First-principles data

compound; symmetry; case; functional; remark; result; lab value
Mo1 N2 Zr1; P-3m1; -; WC; -; DOS near E_F (about ±0.2 eV) 0.309 states/eV per atom; -
Cr1 N2 Zr1; P4/mmm; -; PBE; -; "DOS near E_F (about ±0.2 eV) 0.369 states/eV per atom; Fermi-surface average of v_F 5.469 10⁵ m/s; near-E_F spin polarization 27.32 %; VRH shear modulus G 147.0 GPa; aggregate Young's modulus Y (VRH) 362.5 GPa; elastic modulus C11 436.0 GPa"; -
In1 Se2 Ta1; P-6m2; -; r2SCAN+rVV10; -; "DOS near E_F (about ±0.2 eV) 0.368 states/eV per atom; Fermi-surface average of v_F 5.146 10⁵ m/s"; -
Ag3 Au2 In2 Pd3; Pm; Pm order with 42% unlike pairs; PBEsol; -; "DOS near E_F (about ±0.2 eV) 0.316 states/eV per atom; energy difference ΔE with respect to the Pm arrangement having 67% dissimilar-atom pairs -35.15 meV/atom"; -
Mo1 O6 Re1; Pmm2; -; PBE; -; DOS near E_F (about ±0.2 eV) 0.151 states/eV per atom; -
hcp cobalt; -; -1.5% biaxial strain in the (0001) plane; r2SCAN; -; "DOS near E_F (about ±0.2 eV) 0.776 states/eV per atom; Fermi-surface average of v_F 3.668 10⁵ m/s; near-E_F spin polarization -70.54 %; largest atomic spin magnetic moment 1.930 μ_B"; unstrained Co (P63/mmc): ordered moment = 1.71 μB (powder, for Co)
magnesium germanium nitride (MgGeN2); P-6m2; -; PBEsol; doubtful; DOS near E_F (about ±0.2 eV) 0.086 states/eV per atom; -
Cu7 Ni1; Cmmm; at 12 GPa; LDA; -; DOS near E_F (about ±0.2 eV) 0.358 states/eV per atom; -